{"formula": "Zr2MnIn2S6", "sg": "C2/m, No. 12", "case": "(010) surface, 16.3 Å film", "xc": "r²SCAN", "remark": "not the ground state", "largest local spin magnetic moment μ_spin [μB]": 4.416}
{"formula": "Al5Co6Nb", "sg": "Cmmm, No. 65", "case": "(010) surface, 6.1 Å film", "xc": "HSE06", "remark": "doubtful", "largest local spin magnetic moment μ_spin [μB]": 1.472}
{"formula": "LiHoSe2", "sg": "R-3m", "xc": "PBEsol+SOC", "largest local spin magnetic moment μ_spin [μB]": 3.573, "magnitude of the largest atomic orbital magnetic moment [μB]": 3.521}
{"formula": "copper metasilicate", "sg": "Pmma, No. 51", "xc": "mBEEF", "remark": "not the ground state", "largest local spin magnetic moment μ_spin [μB]": 0.716}
{"formula": "YHBrI", "case": "neutral Br vacancy defect in a sheet, 36-atom cell", "xc": "PBEsol", "remark": "doubtful: differences from other cells or methods may come from unequal k-meshes, smearings or other settings", "largest local spin magnetic moment μ_spin [μB]": 0.058}
{"formula": "A-type gadolinia", "case": "(11-20) surface, 7.4 Å film", "xc": "r²SCAN", "largest local spin magnetic moment μ_spin [μB]": 6.752}
{"formula": "WMn3O6", "sg": "R-3, No. 148", "measured": "WMn3O6 (Ni3TeO6-type, R3): ordered moment 4.2 μB (for Mn, 5 K, neutron powder diffraction)", "xc": "r²SCAN+rVV10", "remark": "not the ground state", "largest local spin magnetic moment μ_spin [μB]": 4.250}
{"formula": "MnPbIn2Cl6", "sg": "R-3, No. 148", "xc": "PBEsol", "largest local spin magnetic moment μ_spin [μB]": 4.355}
{"formula": "TiMnRhGe", "case": "(110) film, about 13 Å thick, with Pb for the outermost Ge", "xc": "HSEsol", "largest local spin magnetic moment μ_spin [μB]": 4.097}
{"formula": "LiF2H", "sg": "P63/mmc, No. 194", "case": "neutral interstitial H, 32-atom cell", "xc": "r²SCAN", "remark": "doubtful: two programs disagree under PBEsol", "largest local spin magnetic moment μ_spin [μB]": 0.397}
{"formula": "Sn3V2Se10", "sg": "C2/m, No. 12", "xc": "HSE06+D3(BJ)", "largest local spin magnetic moment μ_spin [μB]": 1.768}
{"formula": "SrLaCoH6", "sg": "F-43m", "xc": "r²SCAN", "remark": "doubtful", "largest local spin magnetic moment μ_spin [μB]": 1.464}
{"formula": "InVF3", "sg": "C2/m, No. 12", "xc": "HSEsol", "largest local spin magnetic moment μ_spin [μB]": 1.980}
{"formula": "Cu2MnSiS4", "sg": "I-42m", "case": "(100) surface, 7.9 Å film", "xc": "HSE06", "largest local spin magnetic moment μ_spin [μB]": 4.332}
{"formula": "Al15SiP12As4", "sg": "Imm2, No. 44", "xc": "PBEsol", "remark": "doubtful", "largest local spin magnetic moment μ_spin [μB]": 0.016}
{"formula": "MoMgF6", "sg": "C2/m, No. 12", "case": "sheet, 1 layer", "xc": "HSE03", "largest local spin magnetic moment μ_spin [μB]": 1.273}
{"formula": "Ti2VO6", "sg": "P42/mnm", "xc": "optB88-vdW+U", "largest local spin magnetic moment μ_spin [μB]": 0.980}
{"formula": "VCa2O4", "sg": "Pbam, No. 55", "xc": "LDA+U", "largest local spin magnetic moment μ_spin [μB]": 1.007}
{"formula": "Li3UO4", "sg": "I4/mmm", "case": "(100) surface, 11.1 Å film", "xc": "PBEsol", "largest local spin magnetic moment μ_spin [μB]": 0.908}
{"formula": "CoNaCs2F6", "sg": "R-3m, No. 166", "xc": "PBEsol", "largest local spin magnetic moment μ_spin [μB]": 3.078}
{"formula": "hexagonal GOS", "sg": "P-3m1, No. 164", "measured": "ordered moment 6.78 μB (powder, for Gd, 1.8 K, magnetisation plateau above 12 T)", "xc": "r²SCAN", "largest local spin magnetic moment μ_spin [μB]": 6.923}
{"formula": "triuranium octaoxide", "sg": "P-62m, No. 189", "xc": "r²SCAN", "largest local spin magnetic moment μ_spin [μB]": 0.744}
{"formula": "Pt2PuSi2", "sg": "Cmme, No. 67", "case": "Ga on the Si site (4-fold site), 1 in 12", "xc": "PBEsol", "remark": "not the ground state; doubtful: the result may have an error that comes from the set-up or the analysis", "largest local spin magnetic moment μ_spin [μB]": 4.922}
{"formula": "VTiO4", "sg": "C2/m, No. 12", "xc": "r²SCAN", "largest local spin magnetic moment μ_spin [μB]": 0.767}
{"formula": "Co3Fe2Ge", "sg": "P-3m1, No. 164", "xc": "GAM", "largest local spin magnetic moment μ_spin [μB]": 3.020}
{"formula": "SnMn2MgO6", "sg": "R3, No. 146", "xc": "r²SCAN+rVV10", "largest local spin magnetic moment μ_spin [μB]": 4.219}
{"formula": "EuI2", "sg": "Pbca", "xc": "HSEsol", "largest local spin magnetic moment μ_spin [μB]": 6.981}
{"formula": "FeGeOSe", "sg": "Pca21, No. 29", "case": "sheet, 2 layers", "xc": "vdW-DF-cx", "remark": "not the ground state; doubtful: the cells may differ in a second way, such as a distortion that only some of them made, so their differences needn't come from the stated change", "largest local spin magnetic moment μ_spin [μB]": 3.483}
{"formula": "Ag3MnS4", "sg": "I-42m, No. 121", "xc": "HSE12s", "largest local spin magnetic moment μ_spin [μB]": 3.618}
{"formula": "Rh2Ba3O7", "sg": "I4/mmm, No. 139", "xc": "HSEsol", "largest local spin magnetic moment μ_spin [μB]": 0.598}
{"formula": "fergusonite gadolinium niobate", "case": "(010) surface, 16.5 Å film", "xc": "r²SCAN", "largest local spin magnetic moment μ_spin [μB]": 6.934}
{"formula": "VFrTe2", "sg": "C2/c, No. 15", "case": "(001) surface, 11.3 Å film", "xc": "v2-sregTM", "largest local spin magnetic moment μ_spin [μB]": 2.098}